Simulation summary

Calculations on Sc2OsNi [P4/mmm] with GGA-PBEsol yield a mean atomic volume of 15.7 Å^3/atom.
With SevenNet-0+D3(BJ) (machine-learned potential), we obtain for Rb2NaNbO4 [I-42m] a mean atomic volume of 20.8 Å^3/atom.
Calculations on monoclinic BaAg2GeSSe3 [Cm] (-1.5% [100] uniaxial strain) with r²SCAN yield a mean atomic volume of 25.9 Å^3/atom.
With PET-OMat-S (machine-learned potential), we obtain for orthorhombic Nb3V5Ag [Imm2] a mean atomic volume of 15.7 Å^3/atom.
With SevenNet-0 (machine-learned potential), we obtain for monoclinic NbW2Mo8 [C2/m] a mean atomic volume of 16.2 Å^3/atom.
With r²SCAN, we obtain for orthorhombic Hf2Rh2Zn [Immm] a mean atomic volume of 17.2 Å^3/atom.
With PET-OMat-S (machine-learned potential), we obtain for tetragonal CaLaAuGa [P4/nmm] a mean atomic volume of 26.0 Å^3/atom.
Calculations on trigonal Zr6Ge2N [P-31m] with GGA-PBEsol yield a mean atomic volume of 19.9 Å^3/atom.
Calculations on tetragonal Ba2AlO4 [I4/mmm] with r2SCAN+D4 yield a mean atomic volume of 14.5 Å^3/atom.
Calculations on Cu2B2SSe3 [Pc] with MACE-MPA-0+D3(BJ) (machine-learned potential) yield a mean atomic volume of 16.2 Å^3/atom.
Calculations on Pt2Cu [Fd-3m] with EAM (force field) yield a mean atomic volume of 14.5 Å^3/atom.
Calculations on Ba3Mg2Cu2As4 [P-3m1] (-1% uniaxial strain along [11-20]) with GGA-PBEsol yield a mean atomic volume of 25.0 Å^3/atom.
Calculations on rhombohedral RhCu6 [R-3m] with GGA-PBEsol yield a mean atomic volume of 11.8 Å^3/atom.
Calculations on tetragonal Cs2NaSbO4 [I-4] with GGA-PBEsol yield a mean atomic volume of 21.4 Å^3/atom.
With LDA, we obtain for KRb3Li4Te4 [I4mm] (-1.5% biaxial strain in the (001) plane) a mean atomic volume of 28.7 Å^3/atom.
With rVV10, we obtain for triclinic C4H6N4O3S2 [P-1] (external pressure of 4 GPa) a mean atomic volume of 9.2 Å^3/atom. In experiments on C4H6N4O3S2 (P-1) at ambient pressure, the volume is 10.81 Å³/atom (100 K, diffraction).
With HSE06, we obtain for orthorhombic Ba2CoZnN2 [Pmmm] a mean atomic volume of 20.2 Å^3/atom.
Calculations on rhombohedral Hg3ZnSTe3 [R3m] with PET-OMat-S (machine-learned potential) yield a mean atomic volume of 32.3 Å^3/atom.
Calculations on rhombohedral RuCo3Ag [R3m] with GGA-PBEsol yield a mean atomic volume of 12.4 Å^3/atom.
With r²SCAN, we obtain for NaLiTa2O6 [R3] (R3 order with 50% unlike pairs) a mean atomic volume of 12.2 Å^3/atom.
With r²SCAN, we obtain for orthorhombic Ag2GaSbSe4 [Cmme] a mean atomic volume of 22.1 Å^3/atom.
Calculations on Y4Ag3Zn [P4/mmm] (+1% biaxial strain in the (001) plane) with GGA-PBEsol yield a mean atomic volume of 22.8 Å^3/atom.
With PET-OMat-S (machine-learned potential), we obtain for Cd2Zn5S5Se2 [R3m] a mean atomic volume of 22.8 Å^3/atom.
With HSE06, we obtain for rhombohedral NiGeO3 [R-3] (ordered R-3 structure with 25% unlike-atom pairs) a mean atomic volume of 9.6 Å^3/atom.
With LDA, we obtain for θ-Al2Cu [I4/mcm] a mean atomic volume of 14.0 Å^3/atom. Measurements on it find a volume of 14.96 Å³/atom (diffraction).
With r²SCAN, we obtain for Sb4MnSe8 [R-3m] (+2.4% biaxial strain in the (0001) plane) a mean atomic volume of 27.1 Å^3/atom.
With r2SCAN+D3(BJ), we obtain for monoclinic SnPt2Se6 [C2/m] (-1% [010] uniaxial strain) a mean atomic volume of 23.3 Å^3/atom.
Calculations on Nb2GaC MAX phase [P63/mmc] (+1% uniaxial strain along [0001]) with PET-OMAD-S (machine-learned potential) yield a mean atomic volume of 14.2 Å^3/atom.
Calculations on trigonal PtCu2 [P-3m1] with LAK yield a mean atomic volume of 13.7 Å^3/atom.
With EAM (force field), we obtain for orthorhombic Ag7Cu [Fmmm] a mean atomic volume of 16.6 Å^3/atom.
Calculations on orthorhombic Cd4Hg2SeSTe4 [C222] (-0.5% biaxial strain parallel to (001)) with GGA-PBEsol yield a mean atomic volume of 31.5 Å^3/atom.
With GGA-PBEsol, we obtain for monoclinic Pt3TeSe3S2 [Cm] (-4.5% biaxial strain parallel to (010)) a mean atomic volume of 19.1 Å^3/atom.